Simulation summary

crystal; space group; system; theory; remark; result; experiment
stannite Cu2MnSnS4; I-42m; -; r²SCAN+rVV10; -; magnetic moment 0.62 μB per atom; saturation moment per atom = 0.5875 μB (in a saturating field, 1.4 K, vibrating-sample magnetometry)
lanthanum zirconium oxide (La4Zr3O12); R-3, No. 148; ε_biax = +0.8% in the (10-10) plane; DFT-PBE; -; "lattice constant c 27.17 Å; density 6.289 g/cm³; mean distance to the nearest neighbour 2.160 Å; shortest distance from O to its first shell of neighbours 2.068 Å; longest distance from O to its first shell of neighbours 2.444 Å; strain normal to the (10-10) plane -0.590 %"; -
HfNBr; -; 2D slab; DFT-PBE; -; lowest optical phonon at the zone centre (negative if imaginary) 47.50 cm⁻¹; -
PbSi2C2Sn; P3m1, No. 156; ε_biax = +1.5% in the (0001) plane; rev-vdW-DF2; -; calculated band gap 0.00 eV; -
ordered WSe1.5Te0.5; P3m1, No. 156; at p = 2 GPa; mBJ; -; electron effective mass 0.49 electron masses; -
magnesium tin nitride (MgSnN2); P3m1, No. 156; at p = 12 GPa; DFT-PBEsol; without LO-TO splitting; highest zone-center phonon 701 cm⁻¹; -
magnesium tantalum oxide (MgTa2O6); P42/mnm, No. 136; +0.8% strain applied along the [001] axis; SevenNet-0 (machine-learned potential); -; "energy relative to the unstrained cell 0.593 meV/atom; uniaxial stress, positive in tension 2.022 GPa"; -
AlIn2AsSb2; P3m1, No. 156; ε_biax = +1% in the (0001) plane; DFT-PBEsol; without LO-TO splitting; highest zone-center phonon 309 cm⁻¹; -
L12 Co3W; -; -; DFT-PBE; without LO-TO splitting; highest zone-center phonon 253 cm⁻¹; -
Mg3Cs2N2Se; P6/mmm, No. 191; -; HSE06@PBE; -; calculated band gap 0.90 eV; -
LiInTe2; R-3m; -; r²SCAN+SOC; -; formation energy -0.66 eV per atom; -
ε-NbN; P63/mmc, No. 194; P63/mmc symmetry prior to optimization; DFT-PBE; -; "lattice constant a 2.990 Å; lattice constant c 11.25 Å; density 8.155 g/cm³; mean distance to the nearest neighbour 2.216 Å; shortest distance from Nb to another atom 2.205 Å"; "a = 2.959, c = 11.271 Å (B_i); NbN (cubic, Fm-3m): density = 8360 kg/m³, or 8.36 g/cm³"
ordered Ga0.5Al0.5Sb0.75As0.25; R3m, No. 160; ε_biax = +0.5% in the (11-20) plane; DFT-PBE; -; strain normal to the (11-20) plane -0.279 %; -
Mg17La2 intermetallic; P63/mmc, No. 194; -3% (11-20) biaxial strain, out-of-plane dimension fixed; DFT-PBE; -; calculated band gap 0.00 eV; -
potassium iron telluride (KFeTe2); C2/c, No. 15; -; DFT-PBE; doubtful: the gap is so narrow that the bands may be inverted; electron effective mass 1.31 electron masses; -
orthorhombic PtSi; -; -1% strain applied along the [010] axis; MACE-MPA-0 (machine-learned potential); -; "energy relative to the unstrained cell 0.702 meV/atom; uniaxial stress, positive in tension -1.472 GPa"; -
potassium lanthanum titanium oxide (KLaTi2O6); Amm2, No. 38; -2% strain applied along the [001] axis; MACE-MPA-0+D3(BJ) (machine-learned potential); doubtful; "energy relative to the unstrained cell 4.090 meV/atom; uniaxial stress, positive in tension -5.482 GPa"; -
InGa2Al3N6; Pm; -; DFT-r2SCAN; -; mean distance from the N site to its 4 nearest neighbours 1.959 Å; -
MoCrC2; P-3m1; -; MACE-MPA-0 (machine-learned potential); -; "shear modulus (Hill average) 195.0 GPa; Young's modulus (Hill average) 503.4 GPa; elastic constant C11 626.9 GPa; elastic constant C12 276.7 GPa; elastic constant C13 267.1 GPa; elastic constant C33 739.9 GPa"; -
WMoSe4; -; sheet; DFT-PBEsol; -; lowest optical phonon at the zone centre (negative if imaginary) 103.2 cm⁻¹; -
RhCu3Al8 intermetallic; C2, No. 5; -; SevenNet-0 (machine-learned potential); -; lowest optical phonon at the zone centre (negative if imaginary) 48.69 cm⁻¹; -
NiPt3GeSi3; Pm, No. 6; +2% strain applied along the [001] axis; DFT (LDA); -; density of states within about 0.2 eV of the Fermi level 0.306 states/eV per atom; -
ordered Ba0.5Sr0.5ZrO3; P4/mmm, No. 123; +3% (001) biaxial strain, out-of-plane dimension fixed; DFT-r2SCAN; -; "energy relative to the unstrained cell 29.70 meV/atom; mean in-plane stress, positive in tension 10.40 GPa"; -
La4Se3; R-3m; -; PET-OMat-S (machine-learned potential); -; bulk modulus 49 GPa; -